Simulation summary

compound  symmetry  case  method  result  expt.
Cd3HgZn2Te6  Cm  -  DFT-PBE  formation energy -0.39 eV per atom  -
Cs2Pb2Cl3Br3  Cm  -1.6% equibiaxial strain in (100)  DFT (LDA)  calculated smallest direct gap 1.294 eV  unstrained CsPbBr1.5Cl1.5 (alloy, Pnma): band gap = 2.72 eV
TaRu  P4/mmm  -  r²SCAN+rVV10  density of states within about 0.2 eV of the Fermi level 0.915 states/eV per atom; mean Fermi velocity 5.148 10⁵ m/s  -
BaMnSe2O7  Ama2  -  PBE+U  magnetic moment 0.00 μB per atom  -
Ba2SnTiO6  Fm-3m  -  MACE-MPA-0 (machine-learned potential)  volume 13.8 Å³ per atom  -
MoReS4  Cm  -  rev-vdW-DF2  formation energy -0.73 eV per atom  -
Li2Ag  P6/mmm  -  PET-MAD-S 1.6 (machine-learned potential)  bulk modulus 33 GPa  -
Ga3AlN4  Cm  -1% biaxial strain in the (010) plane  DFT-PBE  calculated smallest direct gap 2.358 eV  Ga3AlN4 (alloy, P63mc): band gap = 3.95 eV (film, 106 nm, 300 K, spectroscopic ellipsometry)